Relaxed structures from a DFT study of Ba on Cd's site in CdS (F-43m)

They can include metastable forms and reference structures, such as a clean host or a free molecule. Learned potentials proposed many of the starting structures, and made any amorphous part.

A periodic cell (BaCd26S27, charge +1, net moment 1 μB), relaxed in HSE06:
54
Lattice="-8.8163 0 8.8163 0 8.8163 8.8163 -8.8163 8.8163 0" pbc="T T T"
Cd -5.631 2.893 2.889
Cd -8.522 5.765 3.055
Cd -11.808 8.733 3.188
S -4.269 4.403 4.407
S -10.221 10.237 4.437
S -7.211 7.319 4.493
Cd -8.542 3.066 5.758
Cd -11.805 5.927 5.919
Cd -5.627 5.931 5.926
Cd -8.748 8.797 5.915
Cd -11.686 11.728 5.907
Cd -5.933 11.774 5.861
Cd -14.765 8.836 5.97
S -7.217 4.492 7.32
S -10.268 7.34 7.341
S -4.123 7.395 7.413
S -7.266 10.243 7.388
S -13.207 10.279 7.352
S -10.225 13.194 7.392
Cd -11.807 3.192 8.732
Cd -5.96 2.845 8.799
Cd -8.752 5.922 8.787
Cd -14.768 5.987 8.813
Cd -11.739 8.825 8.814
Cd -5.734 8.825 8.821
Ba -0.846 8.795 8.798
Cd -8.748 11.727 8.842
Cd -11.817 14.446 8.901
S -10.234 4.441 10.245
S -7.276 7.385 10.248
S -16.286 10.249 10.226
S -4.117 10.218 10.235
S -13.219 7.356 10.276
S -10.266 10.289 10.29
S -13.371 13.116 10.312
S -7.21 13.141 10.309
S -10.559 15.603 10.839
Cd -14.782 8.823 11.645
Cd -8.82 2.94 11.737
Cd -11.697 5.924 11.715
Cd -8.753 8.854 11.722
Cd -11.808 11.717 11.709
Cd -5.937 5.873 11.763
S -13.37 10.313 13.117
S -7.218 10.31 13.145
S -10.237 7.387 13.193
S -16.222 13.217 13.218
S -10.361 13.219 13.221
S -13.364 16.131 13.323
Cd -11.818 8.904 14.444
Cd -8.82 5.888 14.685
S -10.568 10.829 15.616
S -13.364 13.321 16.13
S -16.265 16.2 16.18

A periodic cell (BaCd26S27, charge +1, net moment 1 μB), relaxed in DD-RSH-CAM:
54
Lattice="-8.8163 0 8.8163 0 8.8163 8.8163 -8.8163 8.8163 0" pbc="T T T"
Cd -5.619 2.887 2.884
Cd -8.504 5.764 3.056
Cd -11.808 8.726 3.198
S -4.266 4.404 4.407
S -10.22 10.237 4.438
S -7.202 7.322 4.497
Cd -8.532 3.067 5.757
Cd -11.811 5.931 5.923
Cd -5.615 5.936 5.932
Cd -8.745 8.796 5.915
Cd -11.684 11.727 5.909
Cd -5.936 11.775 5.86
Cd -5.959 0.018 5.979
S -7.211 4.496 7.319
S -10.268 7.341 7.341
S -4.103 7.401 7.418
S -7.263 10.241 7.389
S -13.21 10.279 7.352
S -10.223 13.194 7.393
Cd -11.805 3.199 8.725
Cd -5.971 2.835 8.8
Cd -8.75 5.921 8.786
Cd -14.775 5.994 8.81
Cd -11.739 8.825 8.814
Cd -5.727 8.824 8.821
Ba -0.861 8.792 8.801
Cd -8.745 11.726 8.842
Cd -11.817 14.435 8.909
S -10.232 4.443 10.243
S -7.274 7.387 10.246
S -16.307 10.235 10.214
S -4.099 10.213 10.23
S -13.221 7.357 10.275
S -10.266 10.29 10.289
S -13.382 13.11 10.312
S -7.202 13.137 10.307
S -10.556 15.591 10.851
Cd -14.789 8.825 11.636
Cd -8.819 2.936 11.733
Cd -11.695 5.925 11.713
Cd -8.75 8.854 11.722
Cd -11.814 11.713 11.704
Cd -5.94 5.87 11.765
S -13.379 10.314 13.112
S -7.212 10.312 13.14
S -10.235 7.39 13.193
S -16.229 13.218 13.218
S -10.367 13.227 13.214
S -13.375 16.132 13.329
Cd -11.816 8.912 14.437
Cd -8.819 5.891 14.689
S -10.563 10.836 15.609
S -13.372 13.326 16.13
S -16.287 16.214 16.195
